DFT results

crystal	symmetry	functional	volume [Å³ per atom]	measured
PrOs2B2	Fddd	DFT-r2SCAN	15.2	-
NiRh2Ir	P4mm	DFT-r2SCAN	13.1	-
KTlCo2O4	I-4	r2SCAN+U	15.3	-
Li2HgO2	I4/mmm	r2SCAN+rVV10	11.3	-
Ca2CdAs2	Cmc21	DFT-r2SCAN	25.5	volume 25.44 Å³/atom (296 K, diffraction)
La5Pb3Se	P6_3/mcm	DFT-PBE	33.0	-
CsAu3	P-62m	DFT-PBE	33.0	-
BiCoO3	P21/m	r2SCAN+U	12.4	-
Na2CdCl4	Pbam	DFT-r2SCAN	23.6	-
BaAs4O6Te	P6/mmm	optB86b-vdW	17.0	-
NaInO2	I41/amd	DFT-r2SCAN	12.1	-
KAg3S2	C2/m	DFT-r2SCAN	22.3	-
lanthanum nitride	Imm2	DFT-r2SCAN	18.8	LaN (Fm-3m): volume 18.50 Å³/atom (diffraction)
Sr2GaSbO6	I4/m	rev-vdW-DF2	12.4	-
LaNiZn	P-62m	DFT-r2SCAN	19.7	-
Fe3GaAlB3	Cmcm	DFT-r2SCAN	9.8	-
NaVTeO6	Ima2	r2SCAN+U	14.5	-
NaNi3O6	Cmcm	r2SCAN+U	11.5	-
Sc2NBr2	R-3m	rev-vdW-DF2	18.9	-
Cs3Sc2Br9	P6_3/mmc	r2SCAN+rVV10	34.2	-
Y4Sn2C	I4/mmm	DFT-r2SCAN	26.1	-
HfSnS3	Pnma	r2SCAN+rVV10	23.7	volume 23.42 Å³/atom (diffraction)
rhodium monoboride	P-6m2	r2SCAN+rVV10	10.3	-
La2Ir3Ge	R-3m	DFT-r2SCAN	19.1	-
PbBiF5	Pm	DFT-r2SCAN	16.0	-
ThZrIr2Sb2	Pmn2_1	r2SCAN+D4	23.1	-
LiMg2InO4	Cmmm	DFT-r2SCAN	10.0	-
K3LuI6	R-3	r2SCAN+rVV10	45.1	-
Cs3Li2Y5O10	R3m	DFT-r2SCAN	16.4	-
Cd2Al3	P-3m1	r2SCAN+rVV10	18.4	-
Zn(NH2)2	I-42d	DFT-r2SCAN	9.6	Zn(NH2)2 (I41/acd): volume 8.73 Å³/atom (diffraction)
YBiO2Cl2	Imma	r2SCAN+D4	17.7	-